DFT results

When SrCa2LaNi (P4/mmm) (-1.5% biaxial strain in the (100) plane) is calculated with DFT-r2SCAN, the lattice constant c is 5.249 Å, the density is 3.398 g/cm³, the mean distance to the nearest neighbour is 2.996 Å, the shortest distance from Sr to its first shell of neighbours is 3.897 Å, the longest distance from Sr to its first shell of neighbours is 4.125 Å and the strain normal to the (100) plane is 0.935 %.
We ran DFT-HSE06 on rhombohedral Ba2 La1 O6 Ta1 (R-3, #148) (+2.4% uniaxial strain along [1-100]) and found that its lattice constant c is 14.79 Å, its density is 7.078 g/cm³, its mean distance to the nearest neighbour is 2.191 Å and its mean transverse strain is -0.879 %.
We ran DFT-HSE06 on Na2LiTaS4 (P-42m) (+1% uniaxial strain along [100]) and found that its lattice constant c is 6.108 Å, its density is 2.045 g/cm³, its mean distance to the nearest neighbour is 2.450 Å, its shortest distance from Li to its first shell of neighbours is 2.505 Å, its longest distance from Li to its first shell of neighbours is 2.505 Å and its mean transverse strain is -0.068 %.
When unstrained PdTe (NiAs-type hexagonal, P63/mmc) is measured, a = 4.152, c = 5.671 Å (powder X-ray diffraction). When unstrained PdTe (kotulskite, nickeline type, P63/mmc) is measured, the density is 9.18 g/cm³. We ran DFT-r2SCAN on kotulskite (PdTe) (P63/mmc) (+1.2% uniaxial strain along [1-100]) and found that its lattice constant c is 5.724 Å, its density is 8.921 g/cm³, its mean distance to the nearest neighbour is 2.802 Å, its shortest distance from Pd to its first shell of neighbours is 2.802 Å, its longest distance from Pd to its first shell of neighbours is 2.862 Å and its mean transverse strain is -0.496 %.
We ran DFT-HSE06 on tetragonal ordered Sn<sub>0.5</sub>Si<sub>0.5</sub>O<sub>2</sub> (I-4, #82) (-2.4% uniaxial strain along [100]) and found that its lattice constant c is 7.929 Å, its density is 3.229 g/cm³, its mean distance to the nearest neighbour is 1.671 Å, its shortest distance from O to its first shell of neighbours is 1.620 Å, its longest distance from O to its first shell of neighbours is 1.622 Å and its mean transverse strain is 0.189 %.
We ran DFT-r2SCAN on rhombohedral lead zirconate (PbZrO<sub>3</sub>) (R-3, #148) (remark: doubtful: two programs disagree under PBEsol) and found that its lattice constant c is 19.65 Å and its mean distance from the Pb site to its 6 nearest neighbours is 2.976 Å.
We ran DFT-r2SCAN on BaCdBiF (P4/nmm) (remark: doubtful) and found that its lattice constant c is 9.836 Å.
When Ga5PAsSb3 (R3m) (+1.5% uniaxial strain along [11-20]) is calculated with DFT-r2SCAN, the lattice constant c is 51.10 Å, the density is 5.223 g/cm³, the mean distance to the nearest neighbour is 2.506 Å, the shortest distance from Ga to its first shell of neighbours is 2.361 Å, the longest distance from Ga to its first shell of neighbours is 2.662 Å and the mean transverse strain is -0.377 %.
When rhombohedral Cs1 O8 Rb1 S2 Sr1 (R3m, #160) is calculated with DFT-r2SCAN (remark: doubtful: two programs disagree under PBEsol), the lattice constant c is 22.70 Å.
When rhombohedral Al2 Ga3 N4 P1 (R3m, #160) (-0.5% biaxial strain in the (10-10) plane) is calculated with DFT-r2SCAN, the lattice constant c is 40.54 Å, the density is 4.684 g/cm³, the mean distance to the nearest neighbour is 1.951 Å, the shortest distance from N to its first shell of neighbours is 1.886 Å, the longest distance from N to its first shell of neighbours is 1.986 Å and the strain normal to the (10-10) plane is 0.360 %.
As measured, SO2 (phase not stated) has a density of 1.9 g/cm³. We ran HSE06+D3 on triclinic sulfur dioxide (SO<sub>2</sub>) (P1, #1) and found that its lattice constant c is 6.191 Å, its density is 1.796 g/cm³, its mean distance to the nearest neighbour is 1.422 Å, its shortest distance from S to its first shell of neighbours is 1.420 Å and its longest distance from S to its first shell of neighbours is 1.426 Å.
When InSCl (R3m) is calculated with r2SCAN+D3(BJ) (remark: doubtful: two programs disagree under rev-vdW-DF2), the lattice constant c is 18.54 Å.
Experimentally, unstrained MoSe2 (2H, P63/mmc) has a density of 6.9 g/cm³. Experimentally, unstrained MoSe2 (3-layer polytype, R3m) has a = 3.292, c = 19.392 Å (powder). We ran r2SCAN+D3(BJ) on 3R-molybdenum diselenide (R3m, #160) (+0.75% uniaxial strain along [11-20]) and found that its lattice constant c is 19.42 Å, its density is 6.845 g/cm³, its mean distance to the nearest neighbour is 2.524 Å, its shortest distance from Mo to its first shell of neighbours is 2.524 Å, its longest distance from Mo to its first shell of neighbours is 2.531 Å and its mean transverse strain is -0.177 %.
When trigonal Mo2 S8 Zr1 (P-3m1, #164) is calculated with r2SCAN+D3(BJ) (remark: doubtful), the lattice constant c is 6.144 Å.
When monoclinic antimony nitride (SbN) (C2/m, #12) is calculated with rev-vdW-DF2 (remark: doubtful), the lattice constant c is 9.318 Å.
Experimentally, unstrained IrO2 (P42/mnm) has a density of 11.7 g/cm³. Experimentally, unstrained IrO2 (tetragonal, P42/mnm) has a = 4.498, c = 3.154 Å. We ran DFT-r2SCAN on tetragonal iridium oxide (IrO<sub>2</sub>) (P4<sub>2</sub>/mnm, #136) (-2% uniaxial strain along [100]) and found that its lattice constant c is 3.166 Å, its density is 11.74 g/cm³, its mean distance to the nearest neighbour is 1.956 Å, its shortest distance from O to its first shell of neighbours is 1.956 Å, its longest distance from O to its first shell of neighbours is 1.993 Å and its mean transverse strain is 0.843 %.
We ran DFT-r2SCAN on trigonal Al2 As3 B4 Sb3 (P3m1, #156) (remark: doubtful: two programs disagree under PBEsol) and found that its lattice constant c is 18.66 Å.
Experiment gives unstrained Bi1 O2 Y2 (ThCr2Si2 type, I4/mmm) a = 3.873, c = 13.278 Å (polycrystal, nominal O content x = 2.0, excess interstitial O, powder XRD Rietveld). We ran DFT-r2SCAN on tetragonal Bi1 O2 Y2 (I4/mmm, #139) (+4.5% uniaxial strain along [100]) and found that its lattice constant c is 13.41 Å, its mean distance to the nearest neighbour is 2.476 Å and its longest distance from Y to its first shell of neighbours is 2.270 Å.
When tetragonal Al2 As1 B1 P2 (I-4m2, #119) (+2% uniaxial strain along [100]) is calculated with DFT-r2SCAN, the lattice constant c is 16.14 Å, the density is 3.051 g/cm³, the mean distance to the nearest neighbour is 2.242 Å, the shortest distance from P to its first shell of neighbours is 2.117 Å, the longest distance from P to its first shell of neighbours is 2.350 Å and the mean transverse strain is -0.395 %.
When AgCuZnSiSe4 (I-4) (-1% biaxial strain in the (100) plane) is calculated with DFT-HSE06, the lattice constant c is 11.58 Å, the density is 5.296 g/cm³, the mean distance to the nearest neighbour is 2.378 Å, the shortest distance from Si to its first shell of neighbours is 2.295 Å, the longest distance from Si to its first shell of neighbours is 2.296 Å and the strain normal to the (100) plane is 1.218 %.
We ran DFT-HSE06 on tetragonal Ag2 I4 Te1 (I4/m, #87) (+1.6% biaxial strain in the (100) plane) and found that its lattice constant c is 7.994 Å, its density is 4.918 g/cm³, its mean distance to the nearest neighbour is 2.900 Å, its shortest distance from Ag to its first shell of neighbours is 2.888 Å, its longest distance from Ag to its first shell of neighbours is 2.889 Å and its strain normal to the (100) plane is -0.020 %.
We ran DFT-r2SCAN on trigonal Mo1 O6 Rb1 Se1 (P312, #149) (+2% uniaxial strain along [11-20]) and found that its lattice constant c is 6.227 Å, its density is 4.136 g/cm³, its mean distance to the nearest neighbour is 1.986 Å, its shortest distance from Se to its first shell of neighbours is 1.845 Å, its longest distance from Se to its first shell of neighbours is 1.889 Å and its mean transverse strain is -0.719 %.
When Na3TeO3F3 (R3) is calculated with DFT-r2SCAN (remark: doubtful: two programs disagree under PBEsol), the lattice constant c is 14.39 Å.
We ran DFT-r2SCAN on trigonal Cd2 Hg1 S6 Zn3 (P3m1, #156) (+2% biaxial strain in the (10-10) plane) and found that its lattice constant c is 20.15 Å, its density is 4.920 g/cm³, its mean distance to the nearest neighbour is 2.413 Å, its shortest distance from Zn to its first shell of neighbours is 2.339 Å, its longest distance from Zn to its first shell of neighbours is 2.421 Å and its strain normal to the (10-10) plane is -1.982 %.
We ran DFT-HSE06 on B2PAs (P-4m2) (-0.75% biaxial strain in the (100) plane) and found that its lattice constant c is 4.615 Å, its density is 4.277 g/cm³, its mean distance to the nearest neighbour is 1.985 Å, its shortest distance from As to its first shell of neighbours is 2.033 Å, its longest distance from As to its first shell of neighbours is 2.041 Å and its strain normal to the (100) plane is 0.202 %.
We ran DFT-r2SCAN on tetragonal As1 Ir1 La1 (I4<sub>1</sub>md, #109) (-1% biaxial strain in the (100) plane) and found that its lattice constant c is 14.78 Å, its density is 10.22 g/cm³, its mean distance to the nearest neighbour is 2.694 Å, its shortest distance from As to its first shell of neighbours is 2.436 Å, its longest distance from As to its first shell of neighbours is 2.463 Å and its strain normal to the (100) plane is 1.261 %.
When Zn3WN4 (I-42m) (-1% biaxial strain in the (100) plane) is calculated with DFT-r2SCAN, the lattice constant c is 9.038 Å, the density is 7.484 g/cm³, the mean distance to the nearest neighbour is 1.933 Å, the shortest distance from N to its first shell of neighbours is 1.876 Å, the longest distance from N to its first shell of neighbours is 2.043 Å and the strain normal to the (100) plane is 1.165 %.
When trigonal As2 Ga3 N1 (P3m1, #156) (-1.2% biaxial strain in the (10-10) plane) is calculated with DFT-r2SCAN, the lattice constant c is 9.117 Å, the density is 5.551 g/cm³, the mean distance to the nearest neighbour is 2.188 Å, the shortest distance from Ga to its first shell of neighbours is 1.936 Å, the longest distance from Ga to its first shell of neighbours is 2.419 Å and the strain normal to the (10-10) plane is 1.359 %.
We ran DFT-r2SCAN on orthorhombic At1 H4 N1 (Imm2, #44) (remark: doubtful: two programs disagree under PBEsol) and found that its lattice constant c is 5.170 Å.
When tetragonal Ba1 Ge2 Pd1 Si1 (I4mm, #107) (+2% biaxial strain in the (100) plane) is calculated with DFT-r2SCAN, the lattice constant c is 10.40 Å, the density is 6.438 g/cm³, the mean distance to the nearest neighbour is 2.727 Å, the shortest distance from Ge to its first shell of neighbours is 2.541 Å, the longest distance from Ge to its first shell of neighbours is 2.718 Å and the strain normal to the (100) plane is -1.908 %.
As measured, BaO2 (I4/mmm) has a = 3.807, c = 6.83 Å. We ran DFT-r2SCAN on tetragonal BaO2 (I4/mmm) (remark: doubtful: two programs disagree under PBEsol) and found that its lattice constant c is 6.857 Å and its shortest distance from Ba to its first shell of neighbours is 2.688 Å.
We ran DFT-r2SCAN on rhombohedral Ag1 Sn3 (R-3m, #166) (remark: doubtful) and found that its lattice constant c is 19.13 Å.